crystal, space group, theory, result, experimental value
Pb2TeO2F4, C2/m, r2SCAN+rVV10, magnetic moment 0.00 Bohr magnetons per atom, -
CuFeF5, P-1, PBE, largest atomic magnetic moment 3.68 μ_B; saturation magnetization 0.00 T; FM stabilisation energy against the most favourable competing order -5 meV per magnetic atom, -
lithium gallium hydride, I41/amd, HSE06, calculated E_gap 4.89 eV, -
marcasite-type iron diselenide, -, r²SCAN, formation energy -0.30 eV/atom, "formation enthalpy -109 kJ/mol (give or take 0.052, at 298 K)"